formula, space group, system, method, remark, result, lab value
ScTeCl, Pmmn, -, optPBE-vdW, -, lowest optical phonon at the zone centre (negative if imaginary) 54.22 cm⁻¹, -
Pb2HgS2Br2, "C2/m, no. 12", -, rev-vdW-DF2, -, density 6.583 g/cm³; mean distance to the nearest neighbour 2.764 Å; lattice constant a 14.16 Å; lattice constant b 4.256 Å; lattice constant c 8.686 Å; β of the conventional cell 126.1 °, -
ZrTi6Sn4, "R-3m, no. 166", -, PBEsol, -, density of states within about 0.4 eV of the Fermi level 1.042 states/eV per atom, -
YAuO2, "P63/mmc, no. 194", (0001) in-plane biaxial strain of +1%, CHGNet 0.3.0+D3(BJ) (machine-learned potential), -, "energy relative to the unstrained cell 1.287 meV/atom; mean in-plane stress, positive in tension 1.293 GPa", -
AgC4N3, "Ima2, no. 46", under 6 GPa pressure, SevenNet-l3i5+D3(BJ) (machine-learned potential), -, volume 12.5 Å³ per atom, -
TiMo3S6Te2, "P3m1, no. 156", (0001) in-plane biaxial strain of +1.6%, vdW-DF2, -, density of states within about 0.4 eV of the Fermi level 0.261 states/eV per atom, -
SrAu2GeTe4, "I222, no. 23", -, PBEsol, -, formation energy -0.41 eV per atom, -
Zr2TiMg3, P4/mmm, -, SevenNet-l3i5 (machine-learned potential), doubtful: it relaxed to a cell whose proportions differ from the given one's by over 8%, lowest optical phonon at the zone centre (negative if imaginary) 97.86 cm⁻¹, -
Fr2ZrH6, "P-3m1, no. 164", -, r²SCAN, -, hole mass (harmonic mean over directions) 0.915 m_e; shear modulus (Hill average) 8.17 GPa; Young's modulus (Hill average) 20.20 GPa; elastic constant C11 28.12 GPa; elastic constant C12 9.66 GPa, -
V6MoFe, "P4/mmm, no. 123", (001) in-plane biaxial strain of +1.6%, r²SCAN, doubtful, energy relative to the unstrained cell 7.597 meV/atom, -
HfTiNbSn, "P4mm, no. 99", -, PET-OMAD-S (machine-learned potential), -, bulk modulus 117 GPa, -
C30H18, "C2/c, no. 15", -, SevenNet-l3i5+D3(BJ) (machine-learned potential), -, volume 10.3 Å³ per atom, "volume 10.65 Å³/atom (296 K, diffraction)"